DFT results

Q: What does LDA give for Cs2RbMg3H9 in R-3m?
A: The volume is 14.9 Å³/atom.

Task: estimate the r²SCAN result for Zr₂Ti₂PbSb in I4mm, tetragonal.
Answer: volume 21.1 Å³/atom

Q: What does MACE-MPA-0 (machine-learned potential) give for Au3Si in Pm-3m?
A: The volume is 17.4 Å³/atom.

Q: What does SCAN+rVV10 give for sulfur in Cmcm, orthorhombic (P = 2 GPa)?
A: The volume is 21.7 Å³/atom.
Measurements on S (Fddd) at ambient pressure find a volume of 26.15 Å³/atom (293 K, diffraction).

Q: What does BEEF-vdW give for Zr₃SSeTe₄ in P3m1, trigonal?
A: The volume is 30.5 Å³/atom.

Task: estimate the LDA result for In₂GaAlP₄ in Pmm2, orthorhombic.
Answer: volume 22.3 Å³/atom

Q: What does r2SCAN+rVV10 give for NiPdIn₄ in P4/mmm, tetragonal?
A: The volume is 20.4 Å³/atom.

Q: What does HSE06 give for Li₄RaSb₂ in R-3m, rhombohedral (under biaxial strain of +0.5% in the (0001) plane)?
A: The volume is 25.7 Å³/atom.

Q: What does PBEsol give for Zr5VAu2 in P-4m2 (remark: not the ground state)?
A: The volume is 19.2 Å³/atom.

Task: estimate the SevenNet-0 (machine-learned potential) result for Ni₃In₂Te₂ in R-3m, rhombohedral.
Answer: volume 19.5 Å³/atom

Q: What does rSCAN give for AlB2-type TaB2 in P6/mmm?
A: The volume is 9.1 Å³/atom.
Experimentally, TaB2 (P6/mmm) has a volume of 8.98 Å³/atom (diffraction).

Task: estimate the HSE06 result for LaAuGa₃ in I4mm, tetragonal.
Answer: volume 20.6 Å³/atom